Calculations on Sr$_{3}$SnSe$_{4}$ (space group Cmmm, #65) with DFT-HSE06 yield a calculated energy band gap of 2.45 eV.

Calculations on MgRe$_{2}$N$_{4}$ (space group Pnnm, #58) with DFT-HSE06 yield a calculated energy band gap of 0.86 eV.

With DFT-HSE06, we obtain for Ba$_{4}$TiO$_{6}$ (space group I4/mmm, #139) a calculated energy band gap of 3.18 eV.

With DFT-HSE06, we obtain for K$_{3}$VSe$_{4}$ (space group P2$_{1}$2$_{1}$2$_{1}$, #19) a calculated energy band gap of 2.18 eV.

Calculations on RbTm$_{5}$TeS$_{7}$ (space group Cm, #8) with r2SCAN+rVV10 (remark: 4f levels left out) yield a calculated energy band gap of 1.19 eV.

With DFT-HSE06, we obtain for Gd2NH3 (space group Pn-3m) a calculated energy band gap of 0.63 eV.

Calculations on MgCoGaO$_{4}$ (space group Imma, #74) with DFT-HSE06 yield a calculated energy band gap of 3.44 eV.

Calculations on KTmZrSe$_{4}$ (space group P2/c, #13) with DD-RSH-CAM (remark: 4f levels left out) yield a calculated energy band gap of 2.32 eV.

Calculations on La$_{2}$O$_{2}$Te (space group I4/mmm, #139) with DD-r2SCANH with spin-orbit coupling yield a calculated energy band gap of 3.08 eV.

With DFT-HSE06, we obtain for Cd3SiO4F2 (space group P21/m) a calculated energy band gap of 3.01 eV.

Calculations on ScTe$_{2}$ (space group Pa$\bar{3}$, #205) with DFT-HSE06 yield a calculated energy band gap of 0.00 eV.

Calculations on KTaN$_{2}$ (space group I$\bar{4}$2d, #122) with DFT-HSE06 yield a calculated energy band gap of 3.68 eV. Experiment gives KTaN2 (Pbca) a band gap of 2.5 eV (powder, diffuse reflectance).

Calculations on InAlSe$_{3}$ (space group Cc, #9) with DFT-HSE06 yield a calculated energy band gap of 2.18 eV.

Calculations on Al31BiSb16As16 (space group C2) (no spin) with HSEsol yield a calculated energy band gap of 0.69 eV.

Calculations on NiTi6S14 (space group R-3) with HSE06+D3 yield a calculated energy band gap of 0.49 eV.

With DFT-HSE06, we obtain for rhombohedral Bi$_{2}$Te$_{3}$ a calculated energy band gap of 0.86 eV. As measured, it has a band gap of 0.13 eV (tetradymite-type, 300 K).